Simulation summary

Q: What does r2SCAN give for monoclinic Pb3Zn4Te7 (Cm)?
A: The electron effective mass m* is 0.65 m₀.

Task: estimate the LDA result for hexagonal PdS (P6_3/mmc) (+2% equibiaxial strain in (0001)).
Answer: volume per atom 15.7 Å³/atom
Experiment gives unstrained PdS (P42/m) a volume of 17.07 Å³/atom (diffraction).

Q: What does WC give for orthorhombic Zr2PdSi2 (Immm) (remark: doubtful: the average over energy may be far from the value at the Fermi level itself, and can even change the other way)?
A: The density of electronic states g(E) within roughly 0.2 eV on either side of the Fermi level is 0.636 states/eV per atom.

Task: estimate the PBEsol result for YMn2SnSi (I4mm) (-1% uniaxial strain along [110]).
Answer: average strain perpendicular to the loading direction 0.244 %

Q: What does SevenNet-l3i5 (machine-learned potential) give for trigonal Sc3TiSn2N2 (P3m1) (+0.8% equibiaxial strain in (0001))?
A: The volume per atom is 16.8 Å³/atom.

Task: estimate the HSE06 result for CaSnN2 (P4/nmm) (on the lattice of CaZrN2).
Answer: theoretical minimum vertical band gap 2.186 eV and median optical transition energy 7.134 eV
When unstrained CaSnN2 (R-3m) is measured, the band gap is 2.3 eV (UV-vis diffuse reflectance).

Task: estimate the LDA result for trigonal PdAu2CuIn2 (P3m1).
Answer: theoretical band gap 0.00 eV

Task: estimate the EAM (force field) result for rhombohedral FePd2Au (R-3m) (remark: without LO-TO splitting).
Answer: maximum zone-center phonon frequency (no LO-TO splitting) 232 cm-1

Q: What does r2SCAN give for CaLa2Ag6 (P6/mmm) (-1.6% uniaxial strain along [11-20])?
A: The volume per atom is 24.4 Å³/atom.

Q: What does rev-vdW-DF2 give for rhombohedral Al7P4Sb3 (R3m) (constrained to the Ga7P4Sb3 lattice)?
A: The theoretical band gap is 0.26 eV.

Task: estimate the HSE06 result for NaCuSe (P63/mmc).
Answer: theoretical minimum vertical band gap 1.184 eV

Q: What does evGW0@PBEsol give for monoclinic ScCl3 (P2_1/c) (under 8 GPa)?
A: The theoretical band gap is 5.19 eV.